First-principles data

When MnPS3 (C2/m) is measured, the band gap is 3.0 eV. At the TASK level, MnPS₃ in No. 12 (geometry: r2SCAN-rVV10) shows a calculated direct band gap of 2.68 eV.
According to r2SCANh, ilmenite-type NaBiO₃ has a calculated direct band gap of 2.69 eV.
According to r2SCAN0, KV₂O₄(IO₃)₃ in No. 46 has a calculated direct band gap of 3.85 eV.
As measured, InSb (F-43m) has a band gap of 0.17 eV (298 K). According to HSE, zincblende InSb in No. 216 (geometry: r2SCAN-rVV10) has a calculated direct band gap of 0.37 eV.
At the r2SCANh level, Cs₂PdSe₈ in No. 142 (geometry: r2SCAN-rVV10) shows a calculated direct band gap of 1.98 eV.
At the PBE0 level, GdScO3 in Pnma (on the r2SCAN structure) shows a calculated direct band gap of 6.95 eV.
According to BEEF-vdW, half-Heusler HfPdSn in F-43m has a calculated direct band gap of 1.24 eV.
According to HSE06+D3, NaGe₃P₃ in No. 26 has a calculated direct band gap of 2.01 eV.